Compound	Space group	System	Theory	Remark	Result	measured
WZ aluminum arsenide	-	+3% [0001]/[11-20] shear strain	HSE06@PBE	doubtful: the k-points may have missed a band edge, or a crossing of bands	calculated band gap 2.35 eV	unstrained AlAs (cubic, F-43m): band gap = 2.16 eV (indirect)
YScGaN3	P3m1, trigonal	-	HSE06	-	calculated band gap 1.90 eV	-
AlN	Fm-3m	-	GW (G0W0@PBE)	-	calculated smallest direct gap 7.160 eV	AlN (F-43m): smallest direct gap = 5.93 eV (film, spectroscopic ellipsometry)
HgZnS2	P63mc, hexagonal	-	r²SCAN+D3(BJ)	-	bulk modulus 68 GPa	-
LuNbO4 (lutetium niobate)	P-4m2, tetragonal	at 16 GPa	r²SCAN	-	change in volume -6.906 %	-
Ta2W3N5	P-6m2, hexagonal	-	rSCAN	-	density of states within about 0.2 eV of the Fermi level 0.338 states/eV per atom	-
In4GaP4As	Cm, monoclinic	-1% isotropic strain within the (001) plane	PBEsol	-	hole mass (harmonic mean over directions) 0.102 m_e; energy relative to the unstrained cell 1.619 meV/atom; mean in-plane stress, positive in tension -1.036 GPa	-
HfPt3S8	C2/m	-	PBEsol	doubtful: it includes the strain energy of another functional's geometry	formation energy -0.73 eV/atom	-